With PBEsol, we obtain for Nb substituting for Se in glaserite-type K3NaSe2O8 (space group P-3m1) (1 in 6) a theoretical max. energy gap near E_F of 3.693 eV and a theoretical occupied-unoccupied gap of 0.000 eV. Calculations on monoclinic GaAl4Sb5 (space group Cm) with PBEsol yield a theoretical max. energy gap near E_F of 0.955 eV and a theoretical occupied-unoccupied gap of 0.955 eV. Experiment gives Al0.8Ga0.2Sb (alloy, F-43m) a band gap of 1.49 eV (300 K, cast ingot, p-type 8.6e17 to 2.8e18 cm-3, optical). Calculations on trigonal In2Ga2Se3Te (space group P3m1) with HSE03 yield a theoretical max. energy gap near E_F of 0.835 eV and a theoretical occupied-unoccupied gap of 0.835 eV. Calculations on Te on the Se site (Te_Se) (site 2 of 3) in trigonal Cd4SSe3 (space group P3m1) (1 in 12) with r2SCAN yield a theoretical max. energy gap near E_F of 0.995 eV and a theoretical occupied-unoccupied gap of 0.995 eV. Calculations on a neutral Y-on-Al antisite in YAlO3 (space group R32) (40-atom cell) with PBE yield a theoretical max. energy gap near E_F of 4.327 eV and a theoretical occupied-unoccupied gap of 4.327 eV. Calculations on GaAl3O6 (space group R3) with LDA yield a theoretical max. energy gap near E_F of 4.682 eV and a theoretical occupied-unoccupied gap of 4.682 eV. When GaAl3O6 (alloy, R-3c) is measured, the band gap is 7.88 eV (film, XPS energy-loss onset). Calculations on a neutral vacancy on the O sublattice (V_O) (next to 1 Si) in monoclinic Zr2SiGeO8 (space group C2) (24-atom cell) with SCAN yield a theoretical max. energy gap near E_F of 2.381 eV and a theoretical occupied-unoccupied gap of 2.381 eV. Calculations on ScAlO3 (space group R3c) with HSEsol yield a theoretical max. energy gap near E_F of 6.688 eV and a theoretical occupied-unoccupied gap of 6.688 eV. Calculations on monoclinic Ca2WMoO8 (space group C2) with WC yield a theoretical max. energy gap near E_F of 3.087 eV and a theoretical occupied-unoccupied gap of 3.087 eV. With PBEsol+D3(BJ), we obtain for zinc blende germanium carbide (space group F-43m) a theoretical max. energy gap near E_F of 1.514 eV and a theoretical occupied-unoccupied gap of 1.514 eV. With PBE0, we obtain for a neutral vacancy on the In sublattice (V_In) in cubic In4P3Sb (space group P-43m) (32-atom cell) (remark: doubtful) a theoretical max. energy gap near E_F of 0.938 eV and a theoretical occupied-unoccupied gap of 0.938 eV. With PBEsol, we obtain for GaAl7P8 (space group R3m) a theoretical max. energy gap near E_F of 1.371 eV and a theoretical occupied-unoccupied gap of 1.371 eV. With PBE, we obtain for a neutral vacancy on the Cd sublattice (V_Cd) in rhombohedral CdZnSeTe (space group R3m) (28-atom cell) (remark: doubtful: the moment doesn't fit the electron count, so bands are partly filled on this k-mesh) a theoretical max. energy gap near E_F of 0.918 eV and a theoretical occupied-unoccupied gap of 0.000 eV. With LDA, we obtain for Pb on the Al site (Pb_Al) (next to 1 As and 3 P) in orthorhombic Al3P2As (space group Imm2) (1 in 15) a theoretical max. energy gap near E_F of 1.143 eV and a theoretical occupied-unoccupied gap of 0.000 eV. With optB86b-vdW, we obtain for orthorhombic potassium monofluorophosphate (space group Pnma) a theoretical max. energy gap near E_F of 4.692 eV and a theoretical occupied-unoccupied gap of 4.692 eV. Calculations on a neutral vacancy on the O sublattice (V_O) in rhombohedral MgZnO2 (space group R-3m) (28-atom cell) with PBEsol yield a theoretical max. energy gap near E_F of 2.469 eV and a theoretical occupied-unoccupied gap of 2.469 eV. When Mg0.5Zn0.5O (alloy) is measured, the band gap is 4.5 eV (film, metastable solid solution). With B3LYP, we obtain for tetragonal ZnCo2S4 (space group I41/amd) a theoretical max. energy gap near E_F of 2.127 eV and a theoretical occupied-unoccupied gap of 2.127 eV. With HSE06@PBE, we obtain for a neutral P-on-Al antisite in AlPO4 (space group I-4) (under -1% of biaxial strain in the (001) plane, 48-atom cell) a theoretical max. energy gap near E_F of 4.120 eV and a theoretical occupied-unoccupied gap of 4.120 eV. In the lab, undoped AlPO4 (phase not stated) shows an optical gap of 8.1 eV. With PBE, we obtain for vanadium on the W site in a sheet of WMoS4 (1 in 6) (remark: doubtful) a theoretical max. energy gap near E_F of 1.498 eV. With PW91, we obtain for a neutral vacancy on the Nb sublattice (V_Nb) in rhombohedral Cu3NbSe3S (space group R3m) (32-atom cell) a theoretical max. energy gap near E_F of 0.942 eV and a theoretical occupied-unoccupied gap of 0.000 eV. With LDA, we obtain for Cd on the In site (Cd_In) in hexagonal InGaS2 (space group P-6m2) (1 in 8) a theoretical max. energy gap near E_F of 0.540 eV and a theoretical occupied-unoccupied gap of 0.000 eV. Calculations on P on the N site (P_N) (site 2 of 6) in trigonal InGaN2 (space group P3m1) (1 in 18) with mBJ yield a theoretical max. energy gap near E_F of 0.436 eV and a theoretical occupied-unoccupied gap of 0.436 eV. Experiment gives In0.5Ga0.5N (alloy, wurtzite, P63mc) a band gap of 1.75 eV (film, 295 K, optical absorption). With PBEsol+D3(BJ), we obtain for B on the Sn site (B_Sn) in rutile tin dioxide (space group P42/mnm) (1 in 8) a theoretical max. energy gap near E_F of 1.099 eV and a theoretical occupied-unoccupied gap of 0.000 eV. Measurements on undoped SnO2 (rutile, P42/mnm) find a band gap of 3.7 eV. With HSE03, we obtain for Sb on the Ge site (Sb_Ge) (site 2 of 3) in monoclinic Ge3Si3N8 (space group Pm) (1 in 6) a theoretical max. energy gap near E_F of 1.865 eV, a theoretical occupied-unoccupied gap of 0.709 eV, a net spin magnetisation per cell of 0.997 μB and a largest local magnetic moment (spin contribution) of 0.217 μB.